DFT results

zincblende InAs, -4.5% biaxial strain in (001), no Poisson relaxation
functional: PBEsol+D3
calculated band gap: 0.23 eV
experimental value: unstrained InAs (zinc blende, F-43m): band gap 0.36 eV

TiO$_2$ (Fm-3m), at the lattice parameters of ZrO$_2$
functional: GW (G₀W₀@LDA)
calculated band gap: 1.90 eV
experimental value: unstrained TiO2 (anatase, I41/amd): band gap 3.2 eV

columbite-type SnO$_2$
functional: HSE06
calculated band gap: 2.66 eV
experimental value: SnO2 (Pbcn): band gap 3.74 eV (film, optical transmission)

MnSe (R-3m)
functional: HSE06
calculated band gap: 2.52 eV
experimental value: MnSe (NaCl type, Fm-3m): band gap 2.5 eV